Calculated properties

Crystal; Symmetry; Case; Functional; Formation energy per atom [eV per atom]; experiment
C2Cl4F2; Pnma; -; r²SCAN+D4; -0.77; -
BaPd2Sb2; P4/nmm; -; DFT (r2SCAN); -0.87; -
Ga3RhYGe; I4/mmm; no spin; DFT (r2SCAN); -0.53; -
SnPd6Hf; P4/mmm; -; DFT (r2SCAN); -0.70; -
Li4Zn(PO4)2; P21/c; -; r²SCAN+U; -2.55; -
RuTaP; Pnma; -; DFT (r2SCAN); -0.84; -
Ca3Zr2O7; Cmcm; -; PBE0; -3.33; -
GeSbSe; Pnna; -; HSE06+D3; -0.12; -
Zr5MgN6; C2/m; -; DFT (r2SCAN); -1.84; -
Y5Se4S; I4/mmm; -; r²SCAN+rVV10; -2.09; -
BaSeF; C2/m; -; DFT (r2SCAN); -2.91; -
CuLiO; I4/mmm; -; r²SCAN+U+rVV10; -1.35; formation enthalpy -391.9 kJ/mol (powder, 298 K, oxide melt drop solution calorimetry)
Lu2LiTe3; Immm; -; r²SCAN+rVV10; -1.40; -
Zn3BeS4; I-42m; -; r²SCANh; -1.07; -
CoKO2; P4/nmm; -; DFT (r2SCAN); -1.47; -
ScFe2B2; Cmmm; -; DFT (r2SCAN); -0.28; -
ScMg2Sn; P4/mmm; -; r²SCAN+rVV10; -0.42; -
In5Rh6Ta; Cmmm; -; DFT (LDA); -0.47; -
Rh5ZrY4; P4/mmm; -; DFT (r2SCAN); -0.87; -
L12 PtFe3; Pm-3m; -; DFT (r2SCAN); -0.15; -
RhScP; Pnma; -; r²SCAN+rVV10; -1.41; -
ScBi3S6; R-3; -; r²SCAN+rVV10; -0.83; -
diarsenic pentasulfide; Fdd2; -; hybrid DFT (HSE06); -0.08; As2S5 (amorphous): formation enthalpy -34.76 kcal/mol (298 K)
Cd4MgTe5; I-4; -; r²SCAN+rVV10; -0.62; -
SnCu2Te2S; Imm2; -; DFT (r2SCAN); -0.23; -
Ta2Zr3C5; R-3m; -; DFT (r2SCAN); -0.92; -
TiCu4Te4; P-43m; -; DFT (r2SCAN); -0.34; -
Sn2In3Ba; C2/m; -; r²SCAN+rVV10; -0.39; -
LaSbS3; P2_1/c; -; r²SCAN+rVV10; -1.39; -
Er4Ni3Ga; Pmm2; -; DFT (r2SCAN); -0.51; -
tetragonal β-bismuth sesquioxide; -; -; r²SCAN+rVV10; -1.33; Bi2O3 (bismite, P21/c): formation enthalpy -137.4 kcal/mol
GaY2S; Cmcm; -; hybrid DFT (HSE06); -1.49; -